First-principles data

TiGeSb₆Te₁₂ (P3m1, trigonal) | r²SCAN+rVV10 | magnetic moment: 0.00 μB per atom
Tl₂Al₂W₃MoO₁₆ (P3m1, trigonal) | r²SCAN+rVV10 | average volume per atom: 16.1 Å^3/atom
CaY₂HfTe₆ (C2/m, monoclinic) | r2SCAN meta-GGA | compression modulus: 22 GPa
LuPtP (P6̄m2, hexagonal) | r2SCAN meta-GGA | compression modulus: 143 GPa
Zr₁₂Co₁₅Al₃₂ (R3m, rhombohedral), neutral Co-site vacancy (V_Co), Co-rich | r2SCAN meta-GGA | E_f: 1.74 eV
SrAl2O4 (C2) | r2SCAN meta-GGA | average volume per atom: 13.8 Å^3/atom [measured: SrAl2O4 (P21): volume 13.71 Å³/atom (diffraction)]
Co₇Ni₃ (Amm2, orthorhombic), neutral Ni-site vacancy (V_Ni), Ni-rich | r2SCAN meta-GGA | E_f: 1.71 eV
cubic zinc peroxide | HSE06 hybrid DFT | electron complexity factor (HSE06): 12.2 | HSE06 conduction-band effective mass in the light-mass direction: 1.86 m₀ | effective mass m* of electrons along the axis of largest mass from the HSE06 hybrid functional: 1.86 m₀ | smallest HSE06 direct gap between the first and second conduction bands near the band edge: 0.79 eV | assured n-type complexity factor calculated with the HSE06 hybrid functional: 12.2 | assured electron density-of-states effective mass (HSE06): 9.85 m₀
NdMg12 (I4/mmm) | r2SCAN meta-GGA | compression modulus: 41 GPa
Ga₁₁AlO₁₈ (P3, trigonal) | r²SCAN+rVV10 | compression modulus: 241 GPa
Sr₆CrTi₅IrV₁₁O₄₈ (P1, triclinic) | r2SCAN meta-GGA | calculated density: 3.78 g cm⁻³ | formation energy ΔEcp relative to the most competing phases: 12 meV per atom | cohesive energy: 6.04 eV per atom
CuGeAsSe (R3m, rhombohedral) | r2SCAN meta-GGA | formation enthalpy: -0.19 eV per atom
Rb₁₅Ga(BF₄)Br₁₂Cl₃ (R3m, rhombohedral) | r²SCAN+rVV10 | energy gain upon hole self-trapping: 1.47 eV | single-particle level of the hole polaron measured from the VBM: 3.04 eV
OsSbS (Fdd2, orthorhombic) | r²SCAN+rVV10 | average volume per atom: 18.5 Å^3/atom
La₆Bi₈O₂₁ (C2/m, monoclinic) | HSE06 hybrid DFT | calculated minimum vertical gap between the valence and conduction bands: 3.63 eV | calculated density: 7.16 g cm⁻³ | formation energy ΔEcp relative to the most competing phases: 35 meV per atom
Sr₁₁As₆O₂ (P4̄m2, tetragonal), (001) slab | r2SCAN meta-GGA | surface energy per unit area: 0.54 J/m2
LaMo₆Se₄S₄ (P1, triclinic), (11̄0) slab | RPBE | RPBE adsorption energy of H: 0.22 eV | RPBE adsorption energy of N: 0.76 eV | hydrogen adsorption energy minus nitrogen adsorption energy calculated with the RPBE functional: -0.54 eV
InTaN2 (Pbca) | r2SCAN meta-GGA | calculated density: 7.66 g cm⁻³ | formation energy ΔEcp relative to the most competing phases: 238 meV per atom | cohesive energy: 5.61 eV per atom
Zr₂N₂Te (P4₂/nmc, tetragonal) | HSE06 hybrid DFT | calculated minimum vertical gap between the valence and conduction bands: 1.60 eV | calculated E_gap with SO coupling: 1.39 eV
Cu₃AuI₄ (P4̄3m, cubic), (100) slab | r²SCAN+rVV10 (remark: perhaps lowered by a distortion) | surface energy per unit area: 0.19 J/m2
LiThCu4 (Cmmm), (221) surface | r2SCAN meta-GGA | surface energy per unit area: 1.29 J/m2
LaTi₂Bi₂O₂ (P4/nmm, tetragonal) | r²SCAN+rVV10 (remark: the magnetic order is undecided) | largest site-resolved magnetic moment: 0.27 Bohr magnetons | Js: 0.07 T | spin polarization ratio at the Fermi energy (absolute value): 55 % | energy change from FM to the most stable non-FM ordering: 0.0 meV per magnetic atom
LuMo(PO₄)₃ (R3̄, rhombohedral) | r2SCAN meta-GGA | average volume per atom: 14.8 Å^3/atom
Ag₈NbP₇N₁₆ (C2, monoclinic) | r²SCANh | formation enthalpy: -0.22 eV per atom
V₂W₃O₁₄ (R3̄m, rhombohedral), (0001) slab | r²SCAN+rVV10 | semilocal ionization energy: 9.04 eV | semilocal electron affinity χ = E_vac − EC: 7.47 eV
Hf₃C₂P₂ (P3̄m1, trigonal), (0001) slab | the study of adsorption in HSE06 (starting from r²SCAN's structures) | HSE06 adsorption energy of H: -0.36 eV
Si₃₉P₂Se₄₀S₃₉ (P1, triclinic) | HSE06 hybrid DFT | calculated band gap Eg: 1.09 eV
ScHf₂Ti₆N₉ (P3̄1m, trigonal) | r2SCAN meta-GGA | shear elastic modulus: 188 GPa | Young's modulus of elasticity: 459 GPa
Mg11Zn4VSe16 (I4/mmm) | r2SCAN meta-GGA | formation enthalpy: -1.19 eV per atom
wurtzite AlAs (P63mc), (10-10) surface | HSE06, as a correction to r²SCAN+rVV10 | HSE06 depth of the valence band maximum below the vacuum level: 5.73 eV | E_vac − E_CBM (HSE06, most stable face): 3.33 eV [measured: AlAs (F-43m): ionisation energy 6 eV, electron affinity 3.5 eV (approximate value)]
Cs₂PdAu₂ (Immm, orthorhombic), (001) slab | r²SCAN+rVV10 | surface energy per unit area: 0.30 J/m2
SrSn₂O₃ (Pcca, orthorhombic) | r²SCAN+rVV10 | formation enthalpy: -2.00 eV per atom